Calculated properties

Within MACE-MPA-0 (machine-learned potential), D022 hafnium trialuminide (space group #139) is found to have a volume of 16.9 Å³ per atom.

Within MACE-MPA-0 (machine-learned potential), fluorite titanium dioxide is found to have a volume of 9.4 Å³ per atom. Experiment gives TiO2 (P42/mnm) a volume of 10.41 Å³/atom (diffraction).

cubic Mo3Fe5 (space group #229) ((111) in-plane biaxial strain of +3.6%) was studied in PBE, where its volume equals 13.7 Å³ per atom.

Within PW91, VWCN (space group R3m) (+1% uniaxial strain along [0001]) is found to have a volume of 10.0 Å³ per atom.

Within PBEsol, tetragonal PbTiO3 (space group P4mm) (-1% biaxial strain in the (001) plane) is found to have a volume of 12.8 Å³ per atom. In experiments on unstrained PbTiO3 (P4mm), the volume is 12.62 Å³/atom (298 K, diffraction).

monoclinic ZnCd5SSe5 (space group #6) was studied in SevenNet-l3i5 (machine-learned potential), where its volume equals 28.1 Å³ per atom.

Within PBE, rhombohedral ordered Hf0.5Zr0.5O2 (space group #166) is found to have a volume of 10.9 Å³ per atom.

rhombohedral Ca2PF (space group #166) was studied in PBE, where its volume equals 21.5 Å³ per atom.

orthorhombic NbZr2N3 (space group #71) was studied in MACE-MPA-0 (machine-learned potential), where its volume equals 11.8 Å³ per atom.

dolomite MgCaC2O6 ((0001) in-plane biaxial strain of -3.6%) was studied in r2SCAN+rVV10, where its volume equals 10.2 Å³ per atom. When unstrained MgCaC2O6 (R-3) is measured, the volume is 10.65 Å³/atom (diffraction).

Within PBE, monoclinic Nb4Ta3N7 (space group #12) is found to have a volume of 10.9 Å³ per atom.

Within r2SCAN, NiSiC (space group F-43m) is found to have a volume of 10.5 Å³ per atom.

Within PBE, delafossite CuYO2 (space group #166) is found to have a volume of 15.6 Å³ per atom.

face-centered cubic titanium was studied in r2SCAN, where its volume equals 17.4 Å³ per atom. In the lab, Ti (P63/mmc) shows a volume of 17.64 Å³/atom (diffraction).

Within MACE-MPA-0 (machine-learned potential), CdHgS2 (space group P-4m2) is found to have a volume of 26.7 Å³ per atom.

Within SevenNet-l3i5 (machine-learned potential), PbClBr (space group P4/nmm) is found to have a volume of 31.9 Å³ per atom.

cubic LiInRbKCl6 (space group #216) was studied in PBEsol, where its volume equals 25.4 Å³ per atom.

Within PET-OMat-S (machine-learned potential), monoclinic Ni2PdPtSi4 (space group #6) ((100) in-plane biaxial strain of +2.4%) is found to have a volume of 14.0 Å³ per atom.

Within PBE+D3(BJ), monoclinic Cu2SnCdO4 (space group #5) is found to have a volume of 15.3 Å³ per atom.

Within SevenNet-l3i5 (machine-learned potential), monoclinic ordered W0.25Mo0.75 (space group #10) (uniaxial strain ε = +2.4% along [001]) is found to have a volume of 16.1 Å³ per atom.

Ga6Al2P7As (space group P3m1) (+0.75% biaxial strain in the (0001) plane) was studied in PET-OMat-S (machine-learned potential), where its volume equals 21.5 Å³ per atom.

RuCoSi4 (space group P4/mmm) was studied in PBE, where its volume equals 13.9 Å³ per atom.

Within PET-MAD-S 1.6 (machine-learned potential), Si5C (space group I-4m2) (+1% uniaxial strain along [001]) is found to have a volume of 16.4 Å³ per atom.

monoclinic GaCuAsCl (space group #9) (uniaxial strain ε = -1.5% along [010]) was studied in MACE-MPA-0 (machine-learned potential), where its volume equals 23.9 Å³ per atom.

rhombohedral CGe2Si7 (space group #160) was studied in PBE, where its volume equals 19.0 Å³ per atom.

hexagonal lithium nitride (space group #191) (uniaxial strain ε = +0.5% along [0001]) was studied in PBEsol, where its volume equals 10.9 Å³ per atom. In the lab, unstrained Li3N (P6/mmm) shows a volume of 11.36 Å³/atom (diffraction).

monoclinic V2La2O9 (space group #12) (pressure: 7.5 GPa) was studied in SevenNet-l3i5 (machine-learned potential), where its volume equals 12.8 Å³ per atom.

Within r2SCAN, hexagonal pentaniobium trisilicide (space group #193) is found to have a volume of 16.2 Å³ per atom. In experiments on Nb5Si3 (I4/mcm), the volume is 15.91 Å³/atom (diffraction).

Within MACE-MPA-0 (machine-learned potential), orthorhombic ordered Zr0.75Ti0.25S2 (space group #25) is found to have a volume of 24.9 Å³ per atom.

orthorhombic AlRhCu (space group #47) was studied in PBEsol, where its volume equals 15.7 Å³ per atom.

Within SevenNet-0 (machine-learned potential), tetragonal InAgBa2O4 (space group #123) is found to have a volume of 19.5 Å³ per atom.

Within PBE, orthorhombic ZnNiZr2Ge2 (space group #71) ((010) in-plane biaxial strain of -1.6%) is found to have a volume of 16.4 Å³ per atom.